First-principles data

Calculations on SrAsH (R3m, #160) with B3PW91 yield a calculated band gap E_g of 1.8 eV.
Calculations on Zr2Ta2Au (I4/mmm, #139) with TM yield a calculated band gap E_g of 0.0 eV.
With HISS, we obtain for Be3CdZn3Se7 (R3m, #160) a calculated band gap E_g of 2.7 eV.
With DFT (r2SCAN), we obtain for Nb (Im-3m) (-2% biaxial strain in the (001) plane) a calculated band gap E_g of 0.0 eV. In experiments on unstrained Nb (Im-3m), the band gap is 0 eV (a metal, no gap).
Calculations on HfIr2In (Fm-3m) with DFT (r2SCAN) yield a calculated band gap E_g of 0.0 eV.
Calculations on GaAl2N3 (I-4m2, #119) (-4.5% [001] uniaxial strain) with PBE0 yield a calculated band gap E_g of 5.1 eV. In experiments on GaAl2N3 (alloy, P63mc), the band gap is 4.87 eV (film, optical transmittance and reflectance).
Calculations on TiSiC2 (P3m1, #156) (at 6 GPa) with DSH yield a calculated band gap E_g of 1.9 eV.
With AM05, we obtain for ScNbCo4 (F-43m, #216) a calculated band gap E_g of 0.0 eV.